trigonal mercuric bromide in P3̄m1, sheet, 1 layer / r2SCAN+D3(BJ) / calculated energy gap: 2.5 eV [lab value: bulk HgBr2 (Cmc21): band gap = 3.6 eV]
SrIrNiZn in R3m, neutral Zn vacancy, 32-atom cell / r2SCAN / average outward relaxation of the first-neighbor shell around the defect: -0.036 Å / maximum atomic displacement in the host lattice: 0.207 Å
cubic strontium hexafluorotitanate (001) surface in Fm3̄m, 12.8 Å film / HSE06 / ionization energy: 10.5 eV
trigonal In₃La₉O₂ in P3̄m1, neutral indium self-interstitial (Inᵢ), 28-atom cell / PBEsol / density of states within about 0.4 eV of the Fermi energy: 0.938 states/eV per atom
tetragonal Mo₃NbTa₂ (110) surface in P4/mmm, 9.0 Å film / r2SCAN+SOC / density of states within about 0.2 eV of the Fermi energy: 0.817 states/eV per atom
orthorhombic ZnCd₃S₂Se₂ (010) surface in Amm2, 15.8 Å film / HSE06 / ionization energy: 5.5 eV
monoclinic ScAgO₂ in C2/m / HSE06+BSE / 589 nm reflectivity: 17.65 % / real part of the complex refractive index at 589 nm: 2.449
tetragonal SnRu₅Ti₄ in P4/mmm / r2SCAN / volume: 15 Å³ per atom
Ga₄TeSeS₂, antimony substitutional on selenium (Sb_Se) in a sheet, 1 in 4 / AM05 (remark: doubtful) / ionization energy: 5.1 eV
Cd3ZnSn2O8 in Pm, neutral O vacancy (site 3 of 8), 28-atom cell, from the pure elements / HSE06 (remark: doubtful: it includes the strain energy of another functional's geometry) / defect formation enthalpy ΔHf: 3.7 eV
monoclinic BiCa₂F in P2₁/c / HSE06 / heat of formation: -2.1 eV atom⁻¹
Rh3Ga in Pmmn, (100) surface, 6.6 Å film / r2SCAN+SOC (remark: doubtful: it includes the strain energy of another functional's geometry) / surface energy γ: 1.7 J m-2
Ni6In2N in Fm-3m, (111) surface, 8.7 Å film / LDA (remark: doubtful: it includes the strain energy of another functional's geometry) / surface energy γ: 1.7 J m-2
tetragonal CoCuAs in P4/nmm / HSE06 / density of states within about 0.4 eV of the Fermi energy: 0.229 states/eV per atom / spin polarization ratio near the Fermi energy: 26.79 % / maximum atom-resolved spin moment: 1.833 μB
monoclinic Rh₂Cr₂VTa₇ in Cm / r2SCAN / heat of formation: -0.1 eV atom⁻¹
trigonal Al₃Cu₂Ag₃ in P3m1 / LDA / density of states within about 0.4 eV of the Fermi energy: 0.310 states/eV per atom
monoclinic VTiZrSe₆ in Cm / r2SCAN+D3(BJ) / Poisson's ratio (Voigt–Reuss–Hill average): 0.311
rock-salt scandium nitride in Fm3̄m / r2SCAN / volume: 11 Å³ per atom [lab value: volume = 11.46 Å³/atom (diffraction)]
Sc3Rh2 in P-3m1, (0001) surface, 11.0 Å film / r2SCAN+rVV10 (remark: doubtful) / density of states within about 0.2 eV of the Fermi energy: 0.789 states/eV per atom
orthorhombic In₂BaS₂Se₂ in Cccm, phosphorus substitutional on sulfur (P_S), 1 in 8 / r2SCAN / substitutional energy: 2.5 eV
CoNiB2 in C2/m / HSE06 / calculated energy gap: 0.0 eV
Co2FeAl in Fm-3m, Sn substituting for Al, 1 in 8 / PBEsol (remark: doubtful) / density of states within about 0.4 eV of the Fermi energy: 0.517 states/eV per atom / spin polarization ratio near the Fermi energy: -19.81 %
tetragonal Au₅YLa₄ (110) surface in P4/mmm, 10.4 Å film / HSE06 / workfunction: 3.0 eV
tetragonal Zn₂Rh₄Sc₂B in I4/mmm / PBEsol / K0: 172 GPa